| Formula | Symmetry | System | Functional | Remark | Calculated band gap [eV] | expt. |
|---|---|---|---|---|---|---|
| BiCdO<sub>2</sub>Cl | P2<sub>1</sub>/m | lattice parameters and atomic positions from r2SCAN+rVV10 | G0W0@r2SCAN | - | 4.7 | - |
| La<sub>3</sub>CuO<sub>2</sub>S<sub>3</sub> | Pnma | - | PBE+D3 | - | 1.0 | - |
| 2H-WSe2 | P63/mmc | on the r2SCAN+rVV10 structure | QSGW with the vertex | - | 1.5 | band gap 1.2 eV (2H) |
| rubidium metaborate | R-3c | - | HSEsol | - | 5.7 | - |
| K3SmAs2S8 | C2/c | lattice parameters and atomic positions from r2SCAN+rVV10 | G0W0@HSE06 | 4f levels left out | 3.8 | band gap 2.2 eV (UV/vis/NIR spectroscopy) |
| rock-salt calcia | Fm-3m | - | PBE0 | - | 6.0 | band gap 6.9 eV (rocksalt) |
| SmBiW2O9 | Pnma | on the r2SCAN structure | HISS | 4f levels left out | 5.0 | - |
| α-magnesium dihydride | - | at the r²SCAN equilibrium geometry | PBEsol-1/2 | - | 6.7 | - |
| Cs3Bi2I6Cl3 | P-3m1 | on the r2SCAN+rVV10 structure | an optimally tuned hybrid with spin-orbit coupling | - | 2.7 | band gap 2.07 eV |
| Na<sub>6</sub>Si<sub>3</sub>OS<sub>8</sub> | P2<sub>1</sub>/c | - | MS2 | - | 4.2 | Na6Si3OS8 (monoclinic): band gap 3.57 eV |
| K<sub>3</sub>Nb<sub>2</sub>AsSe<sub>11</sub> | Cc | - | r2SCAN+rVV10 | - | 1.4 | - |
| Li<sub>2</sub>In<sub>2</sub>SiS<sub>6</sub> | Cc | at the r²SCAN equilibrium geometry | G0W0@r2SCAN | - | 3.9 | band gap 3.61 eV |
| antifluorite dipotassium sulfide | - | lattice parameters and atomic positions from r2SCAN+rVV10 | DD-RSH-CAM | - | 4.9 | - |
| Na<sub>7</sub>Co<sub>2</sub>O<sub>6</sub> | C2/c | - | optB86b-vdW | - | 0.0 | - |
| α-trilithium nitride | - | at the r²SCAN equilibrium geometry | CAM-B3LYP | - | 5.0 | band gap 2.18 eV (hexagonal alpha-Li3N, single crystal, optical measurement) |
| CsDyZnTe<sub>3</sub> | Cmcm | - | PBE+D3 | 4f levels left out | 1.3 | band gap 2.12 eV (orthorhombic, approximate) |
| CsErZnSe<sub>3</sub> | Cmcm | lattice parameters and atomic positions from r2SCAN+rVV10 | hybrid DFT (HSE06) | 4f levels left out | 3.0 | optical gap 2.56 eV (for the face normal to the 10.9 Å axis, at an unstated temperature, by optical absorption, on a single crystal) |
| nickel thiophosphate | C2/m | lattice parameters and atomic positions from r2SCAN+rVV10 | PBEsol-1/2 | - | 1.1 | band gap 1.6 eV |
| Tl<sub>3</sub>TaS<sub>4</sub> | I-43m | - | DFT (r2SCAN) | - | 2.9 | optical gap 2.6 eV (optical transmittance edge) |
| wolframite indium orthotantalate | P2/c | - | DFT-PBE | - | 3.5 | - |
| Na<sub>2</sub>Be<sub>4</sub>(B<sub>2</sub>O<sub>5</sub>)(BO<sub>3</sub>)<sub>2</sub> | P1 | - | SCAN | - | 5.6 | - |
| thallium lead triiodide | Cmcm | lattice parameters and atomic positions from r2SCAN+rVV10 | G0W0@r2SCAN | - | 3.4 | band gap 2.23 eV (powder, 295 K, diffuse reflectance) |
| orthorhombic ZnGeN2 | Pna21 | on the r2SCAN structure | r2SCANh | - | 3.1 | band gap 3.2 eV |
| chalcopyrite MgSiP2 | I-42d | - | PBE0 | - | 2.7 | band gap 2.03 eV (chalcopyrite, 298 K, pseudodirect, E perpendicular to c, photoconductivity) |